Calculated properties

* monoclinic P4Se2S3 [C2/c, #15], in the unit cell of As4Se2S3: HSEsol calculated smallest direct gap 1.522 eV, median energy of the optical transitions 5.240 eV
* monoclinic SrGeP2O8 [C2/m, #12]: GLLB-SC calculated smallest direct gap 7.522 eV
* tetragonal La2CdZnSb2O2 [P-4m2, #115]: HSE calculated smallest direct gap 1.044 eV, hole mass (harmonic mean over directions) 0.300 m_e
* triclinic C4Cl4S3 [P-1, #2], at 4.5 gigapascals: CAM-B3LYP calculated smallest direct gap 5.800 eV
* rhombohedral Pb7Se3Te4 [R-3m, #166], -0.8% uniaxial strain parallel to [0001]: GGA-PBEsol calculated smallest direct gap 0.445 eV
* monoclinic Al4PAsSb2 [Cm, #8]: GW (G0W0 from r²SCAN) calculated smallest direct gap 1.797 eV
* orthorhombic Ge3Si2C3 [Fmm2, #42]: GGA-PBEsol (remark: doubtful: the gap is so narrow that the bands may be crossed or inverted) calculated smallest direct gap 0.384 eV
* monoclinic Al4PAsBiSb [Pm, #6]: HSE calculated smallest direct gap 0.716 eV
* scheelite lutetium orthovanadate, -0.8% equibiaxial strain in (001): DD-RSH-CAM calculated smallest direct gap 5.569 eV; vs expt.: unstrained LuVO4 (I41/amd): band gap 3.8 eV (single crystal)
* KVN2 [Fd-3m], on the lattice of RbVN2: HSE03 calculated smallest direct gap 1.098 eV
* triclinic ordered Cd0.375Hg0.625O [P1, #1], at 8 gigapascals: HSE06+D3(BJ) calculated smallest direct gap 1.528 eV
* trigonal SiSb4Se7 [P-3m1, #164]: r²SCAN calculated smallest direct gap 0.206 eV
* rock-salt NaCl [Fm-3m]: HSE06@PBE calculated smallest direct gap 6.457 eV; vs expt.: band gap 8.97 eV
* monoclinic NiPdSn2S6 [Cm, #8]: rev-vdW-DF2 calculated smallest direct gap 0.931 eV
* scheelite-type zirconium silicate, at 16 gigapascals: HSE calculated smallest direct gap 6.368 eV, median energy of the optical transitions 12.29 eV
* H4PbAsCl3 [R3]: HSE calculated smallest direct gap 2.697 eV
* tetragonal Y2TeO6 [I-42m, #121]: HSE calculated smallest direct gap 4.274 eV
* orthorhombic YGa3N4 [Pmm2, #25]: HSE calculated smallest direct gap 2.848 eV
* orthorhombic SiTe (silicon monotelluride) [Cmc2_1, #36], uniaxial [001] strain of +1.5%, laterally clamped: GLLB-SC calculated smallest direct gap 1.144 eV
* X2-scandium oxyorthosilicate [C2/c, #15], -0.75% equibiaxial strain in (001): DD-r²SCANH calculated smallest direct gap 7.667 eV
* cubic Cu6SnMoS8 [F-43m, #216], shear strain of +5.4% between the [110] and [001] directions: r²SCAN calculated smallest direct gap 0.743 eV
* tetragonal Ba2SrHf3O9 [P4/mmm, #123]: SCAN calculated smallest direct gap 4.405 eV
* α-N [Pa-3]: DD-r²SCANH calculated smallest direct gap 14.58 eV; vs expt.: N2 (Pa-3): optical gap 8.5 eV (film, 6 K, VUV absorption)
* C8H10N2 [P21/c], at 8 GPa: HSE06+D3(BJ) calculated smallest direct gap 6.817 eV, hole mass (harmonic mean over directions) 1.174 m_e
* B2Al2NP3 [P3m1], +1% uniaxial strain along [11-20], other dimensions held: r²SCAN (remark: doubtful: the gap is so narrow that the bands may be crossed or inverted) calculated smallest direct gap 0.025 eV
* cubic CaGeS2 [Fd-3m, #227]: GGA-PBEsol calculated smallest direct gap 1.974 eV
* tetragonal GeIn2Te4 [I-4, #82]: HSE calculated smallest direct gap 1.680 eV, hole mass (harmonic mean over directions) 0.557 m_e
* trigonal InSiO3 [P-31m, #162], -3% uniaxial strain parallel to [1-100]: evGW0@r²SCAN calculated smallest direct gap 4.737 eV
* ramsdellite TiO2 [Pnma], +1.2% uniaxial strain along [001]: HSE calculated smallest direct gap 4.276 eV, energy relative to the unstrained cell 0.407 meV/atom, uniaxial stress, positive in tension 0.954 GPa; vs expt.: unstrained TiO2 (anatase, I41/amd): smallest direct gap 3.5 eV
* trigonal Sr3Pb3N2Bi2 [P-3m1, #164]: B3LYP (remark: doubtful) calculated smallest direct gap 0.656 eV
* tetragonal ordered AlP0.4As0.6 [I-4m2, #119]: mBJ calculated smallest direct gap 2.275 eV
* triclinic C22H10Cl4N2 [P-1, #2], at 1.5 gigapascals: DFT-LDA calculated smallest direct gap 1.345 eV